ordered Hg$_{0.5}$Cd$_{0.5}$Se (I$\bar{4}$2d) was studied in a Pourbaix diagram (r²SCAN+rVV10, with tabulated energies of ions and oxides), where its maximum Pourbaix decomposition energy at pH 13 from −0.7 to 0.7 V equals 0.62 eV atom⁻¹. AcC9 (P-3m1) was studied in r²SCAN+rVV10, where its cell volume per atom equals 10.8 Å³ per atom. CaFe2Co2B4 (P-4) was studied in DFT-r2SCAN, where its max. atomic moment equals 1.56 μ_B, its magnetic polarization J equals 0.00 T, its magnitude of the spin polarization at the Fermi level equals 0.0 % and its lowest energy among non-FM spin configurations, referenced to FM equals -16 meV per magnetic atom. Within r²SCAN+U, Cs2AgCrBr6 (Fm-3m) is found to have a cell volume per atom of 31.4 Å³ per atom. Within DFT-r2SCAN, K$_{2}$ReF$_{6}$ (potassium rhenium fluoride) (P$\bar{3}$m1) is found to have a theoretical smallest valence-to-conduction band separation at the same k-point of 2.68 eV. Within r²SCAN+rVV10, ordered Cs$_{0.5}$Rb$_{0.5}$NiI$_{3}$ (P6$_{3}$/mmc) is found to have a density of 5.19 g cm⁻³, a decomposition energy (negative if stable) of 40 meV/atom and an E$_{coh}$ of 2.88 eV atom⁻¹. Hg2GeSe4 (I-4) was studied in r²SCAN+rVV10, where its B$_{0}$ equals 39 GPa. Mg2VB6 (R-3m) was studied in DFT-PBE, where its shear modulus μ equals 152 GPa and its Young's modulus equals 351 GPa. Within DFT-PBE, the Mg-Hf-Ga compound MgHf$_{2}$Ga$_{2}$ (P4/mbm) is found to have a cell volume per atom of 19.0 Å³ per atom. Tl2HgTe4 (Fddd) was studied in r²SCAN+rVV10, where its density equals 7.67 g cm⁻³, its decomposition energy (negative if stable) equals 43 meV/atom, its E$_{coh}$ equals 2.38 eV atom⁻¹ and its density of states at the Fermi energy equals 0.05 per eV per atom. VCl$_{3}$ (vanadium chloride) (Fddd) was studied in r²SCAN+rVV10, where its enthalpy of formation equals -1.69 eV atom⁻¹. Experiment gives VCl3 (R-3) a formation enthalpy of -573 kJ/mol (298 K). LaCuAu2Si (I4mm) was studied in DFT-r2SCAN, where its theoretical energy gap equals 0.00 eV. Within G0W0 with the Bethe-Salpeter equation (from r²SCAN), K3TaS4 (I-43m) is found to have a theoretical G0W0+BSE optical gap of 3.46 eV, a G0W0-BSE energy of the first direct exciton of 3.46 eV and a theoretical exciton binding energy included in the optical gap of 0.97 eV. Within rev-vdW-DF2, Bi$_{2}$O$_{4}$Pb$_{2}$S (Cmmm) is found to have a cell volume per atom of 21.8 Å³ per atom. SnF$_{3}$ (tin fluoride) (Imma) was studied in DFT-PBE, where its total magnetic moment per atom equals 0.00 Bohr magnetons per atom. GdRh2GeSi (I4mm) (temperature: 1200) was studied in PET-OMat, by classical dynamics at 300 K, where its linear thermal expansion coefficient at room temperature from molecular dynamics with a universal interatomic potential equals 11.0 ×10⁻⁶ K⁻¹. Within DFT-HSE06, Na$_{4}$O$_{4}$Si (C2/c) is found to have a theoretical energy gap of 4.91 eV. Ac2Al2VO7Br (P4bm) was studied in r²SCAN+U, where its density equals 6.25 g cm⁻³ and its decomposition energy (negative if stable) equals 146 meV/atom. Within DFT-r2SCAN, Rb$_{2}$MgMnF$_{6}$ (rubidium magnesium manganese fluoride) (Fm$\bar{3}$m) is found to have an enthalpy of formation of -3.27 eV atom⁻¹. Within DFT-r2SCAN, CuCrS$_{2}$ (copper chromium sulfide) (R3m) is found to have a B$_{0}$ of 101 GPa. Cl$_{5}$PS$_{2}$ (P1) was studied in r²SCAN+D4, where its total magnetic moment per atom equals 0.00 Bohr magnetons per atom. Within DFT-r2SCAN, ZnBeSe2 (I-42d) is found to have an electronic dielectric permittivity ε$_{el}$ (r2SCAN meta-GGA) of 6.01. Within r²SCAN+U, MnO (manganese oxide) (I4cm) is found to have an enthalpy of formation of -1.88 eV atom⁻¹. As measured, MnO (cubic, Fm-3m) has a formation enthalpy of -385.1 kJ/mol, or -1.996 eV/atom (298 K). Within r²SCAN+rVV10, As$_{2}$Te$_{2}$Ti$_{3}$ (R$\bar{3}$m) is found to have a density of 6.07 g cm⁻³, an E$_{coh}$ of 4.64 eV atom⁻¹ and a density of states at the Fermi energy of 0.527 per eV per atom.